Ta₂V₂CN (P3̄m1); r2SCAN; 300 K lattice-scattering resistivity in the basal plane 24.18 μΩ cm; 300 K lattice-scattering resistivity along c 23.77 μΩ cm; electron-phonon coupling constant λ 0.436; 300 K electron mean free path 6.109 nm
ScNiSi (scandium nickel silicide) (P6̄2m); r2SCAN; 300 K lattice-scattering resistivity in the basal plane 31.98 μΩ cm; 300 K lattice-scattering resistivity along c 18.74 μΩ cm; electron-phonon coupling constant λ 0.251; 300 K electron mean free path 9.221 nm
Mg₃Y₃Zn₂Al intermetallic (P6̄2m); r2SCAN; 300 K lattice-scattering resistivity in the basal plane 90.09 μΩ cm; 300 K lattice-scattering resistivity along c 17.83 μΩ cm; electron-phonon coupling constant λ 0.301; 300 K electron mean free path 6.315 nm
ZrNi2Si2 (I4/mmm), +0.75% uniaxial strain along [001]; PBEsol; 300 K lattice-scattering resistivity in the basal plane 15.49 μΩ cm; 300 K lattice-scattering resistivity along c 8.606 μΩ cm; electron-phonon coupling constant λ 0.275; 300 K electron mean free path 8.693 nm
AgCuAl2 (I4/mmm), on the lattice of AgCuZn2; PBEsol; 300 K lattice-scattering resistivity in the basal plane 8.147 μΩ cm; 300 K lattice-scattering resistivity along c 7.530 μΩ cm; electron-phonon coupling constant λ 0.399; 300 K electron mean free path 11.35 nm
Pd₂CuSn intermetallic (P4/mmm); r2SCAN; 300 K lattice-scattering resistivity in the basal plane 13.26 μΩ cm; 300 K lattice-scattering resistivity along c 7.646 μΩ cm; electron-phonon coupling constant λ 0.360; 300 K electron mean free path 10.84 nm
Ta₂ZrWC₃ (tantalum zirconium tungsten carbide) (R3m), on the lattice of Ta2NbWC3; r2SCAN; 300 K lattice-scattering resistivity in the basal plane 75.12 μΩ cm; 300 K lattice-scattering resistivity along c 65.93 μΩ cm; electron-phonon coupling constant λ 0.560; 300 K electron mean free path 3.330 nm
TaTi₃C₂N₂ (I4/mmm); r2SCAN; 300 K lattice-scattering resistivity in the basal plane 20.67 μΩ cm; 300 K lattice-scattering resistivity along c 20.85 μΩ cm; electron-phonon coupling constant λ 0.676; 300 K electron mean free path 4.424 nm
Au, +3% biaxial strain in the (111) plane, other dimensions held; r2SCAN; 300 K lattice-scattering resistivity in the basal plane 4.965 μΩ cm; 300 K lattice-scattering resistivity along c 4.552 μΩ cm; electron-phonon coupling constant λ 0.332; 300 K electron mean free path 18.96 nm; vs experimental value: unstrained Au (Fm-3m): resistivity = 2.3 μΩ cm (298 K), resistivity = 2.21 μΩ cm (at 293 K), electron–phonon coupling constant = 0.13 (femtosecond pump-probe reflectivity)
BaZn intermetallic (R3̄m); r2SCAN; 300 K lattice-scattering resistivity in the basal plane 43.31 μΩ cm; 300 K lattice-scattering resistivity along c 93.58 μΩ cm; electron-phonon coupling constant λ 0.314; 300 K electron mean free path 6.734 nm
Cu6InSb (P-6m2); r2SCAN; 300 K lattice-scattering resistivity in the basal plane 11.79 μΩ cm; 300 K lattice-scattering resistivity along c 9.592 μΩ cm; electron-phonon coupling constant λ 0.363; 300 K electron mean free path 10.69 nm
ScGeS (P4/nmm); r2SCAN; 300 K lattice-scattering resistivity in the basal plane 15.43 μΩ cm; 300 K lattice-scattering resistivity along c 288.6 μΩ cm; electron-phonon coupling constant λ 0.670; 300 K electron mean free path 6.663 nm